First-principles data

ordered NaIn0.5Ga0.5 (F-43m)
functional: DFT-PBEsol
lowest optical phonon frequency at Γ (imaginary shown as negative): 108.9 cm⁻¹

Li3Ge (Fm-3m)
functional: PET-MAD-S 1.6 (machine-learned potential)
G_Hill: 23.35 GPa
Hill-averaged Young's modulus: 56.65 GPa
elastic stiffness constant C11: 44.69 GPa
elastic stiffness constant C12: 27.03 GPa
elastic stiffness constant C44: 43.70 GPa
Poisson's ratio (Hill): 0.213

alpha-NaFeO2-type KBiS2
functional: DFT-PBE
mean atomic volume: 27.9 Å³ per atom
experimental value: volume = 27.18 Å³/atom (293 K, diffraction)

PtFe (P4/mmm), with the lattice vectors of NiFe
functional: BLYP
net magnetization: 1.25 μ_B/atom
experimental value: unstrained Fe0.5Pt0.5 (alloy, Fm-3m): saturation moment per atom = 1.48 μB (4.2 K, magnetization)

layered perovskite Sr2MoO4 (I4/mmm), -1.6% biaxial strain in the (100) plane
functional: SevenNet-l3i5 (machine-learned potential)
mean atomic volume: 14.8 Å³ per atom

W3MoO12 (I4mm)
functional: DFT-PBEsol
ΔEf: -2.15 eV per atom

CsPbCl3 (Amm2)
functional: DFT-PBE
mean atomic volume: 36.7 Å³ per atom
experimental value: CsPbCl3 (Pm-3m): volume = 35.22 Å³/atom (diffraction)

dolomite-type BaB2TiO6, +1% axial strain in the [0001] direction
functional: DFT-PBEsol
lattice parameter a: 5.018 Å
c lattice constant: 16.47 Å
density: 4.201 g/cm3
mean nearest-neighbour (NN) spacing: 1.571 Å
minimum first-shell distance around O: 1.376 Å
first-shell O bond distance (max.): 1.376 Å
experimental value: unstrained BaB2TiO6 (R-3): a = 5.026, c = 16.397 Å (single crystal, single-crystal X-ray diffraction)

HfTaMo2 (P4/mmm)
functional: PET-OMAD-S (machine-learned potential)
lowest optical phonon frequency at Γ (imaginary shown as negative): 86.85 cm⁻¹

AlSc3O6 (R3), +3% axial strain in the [0001] direction
functional: DFT-PBE
remark: doubtful
electron effective mass: 2.44 m0

cubic CsPbBr3 (Pm-3m), -2.4% axial strain in the [110] direction
functional: rSCAN
electron effective mass: 0.24 m0

Mo4S4SeTe3 (Pm)
functional: PBE+D3(BJ)
mean atomic volume: 20.6 Å³ per atom